formula & symmetry & case & theory & remark & result & measured \\
\hline
Nb2Ge3 & C2/m & - & PET-OMat-S (machine-learned potential) & - & bulk elastic modulus 130 GPa & - \\
Lu$_2$IrCo & P4/mmm & - & revTPSS & doubtful: the cell may not be fully relaxed & atomic volume 16.2 Å³ per atom & - \\
Ca$_5$BiPO$_2$ & Cm & - & PBEsol & - & median energy of optical transitions 3.568 eV & - \\
CaAuAs & P-6m2 & uniaxial [1-100] strain of +1.2% & r2SCAN & - & optical reflectivity at a wavelength of 589 nm 41.34 %; optical constant n at 589 nm 3.905; k at 589 nm 1.603; optical constant n at 193 nm 1.638; k at 193 nm 1.443 & - \\
ordered In$_{0.5}$Al$_{0.5}$P$_{0.5}$As$_{0.5}$ & Cm & - & HSE06 & - & computed band gap E$_g$ 1.92 eV & - \\
ordered Mg$_{0.5}$Hg$_{0.25}$Zn$_{0.25}$S & Cm & - & WC & - & E$_{onset}$ (α = 10 μm⁻¹) 2.630 eV; optical reflectivity at a wavelength of 589 nm 21.94 %; optical constant n at 589 nm 2.723; k at 589 nm 0.307; optical constant n at 193 nm 2.156; k at 193 nm 1.555 & - \\
V$_3$Fe$_2$ & C2/m & - & r²SCAN+rVV10 & - & density of states N(E) averaged over approximately E$_F$ ± 0.4 eV 1.064 states/eV per atom & - \\
Ga$_2$Al$_4$Sb$_3$As$_3$ & Cm & - & MACE-MPA-0 (machine-learned potential) & without LO-TO splitting & highest-frequency Γ mode without LO–TO splitting 325 cm⁻¹ & - \\
ZrWMn$_4$ & F-43m & - & SevenNet-l3i5 (machine-learned potential) & - & bulk elastic modulus 236 GPa & - \\
Sc$_3$Au$_2$Al$_4$ & C2/m & - & HSE06 & - & density of states N(E) averaged over approximately E$_F$ ± 0.2 eV 0.434 states/eV per atom & - \\
MgCd$_3$Zn$_2$S$_6$ & P3m1 & -3% equibiaxial strain in (11-20), other strain components zero & HSE06 & doubtful: two programs disagree under PBEsol & energy relative to the unstrained structure 21.18 meV per atom & - \\
211 MAX phase V$_2$AlC & - & - & SCAN & doubtful: it includes the strain energy of another functional's geometry & formation energy from the elements -0.59 eV per atom & formation enthalpy = -188 kJ/mol (give or take 0.037, at 298 K, from a reaction's equilibrium temperature) \\